Q: What does HLE16 give for orthorhombic ordered Ga₀.₅Al₀.₅Bi (Aem2)?
A: The calculated band gap is 0.00 eV.

Task: estimate the HSEsol result for Ne (Fm-3m) (remark: doubtful: the result may owe much to the strain of another method's geometry).
Answer: calculated band gap 14.78 eV
Experiment gives Ne (Fm-3m) a band gap of 21.58 eV (at an unstated temperature, by optical transmission, on a film).

Task: estimate the rSCAN result for cubic Fe₃NiN₄ (P4̄3m).
Answer: calculated band gap 0.00 eV

Task: estimate the PBEsol result for orthorhombic Mn₂IrAl₂B₂ (Cmmm).
Answer: calculated band gap 0.00 eV

Q: What does HSE06 give for rhombohedral Mn₆Te₅S (R3) (+1.6% axial strain in the [112̄0] direction)?
A: The calculated band gap is 1.63 eV.

Task: estimate the r2SCAN+rVV10 result for corundum-type V2O3 (R-3c) (+1% biaxial strain in the (11-20) plane).
Answer: calculated band gap 0.00 eV
In the lab, unstrained V2O3 (phase not stated) shows a band gap of 0.66 eV (low-temperature insulating phase).

Task: estimate the TM result for monoclinic Co₂Au₁₀InSn₃ (Cm) (ISPIN = 1).
Answer: calculated band gap 0.00 eV

Q: What does r2SCAN give for UPdSb2 (P4/nmm) (+3% biaxial strain in the (001) plane, other dimensions held)?
A: The calculated band gap is 0.00 eV.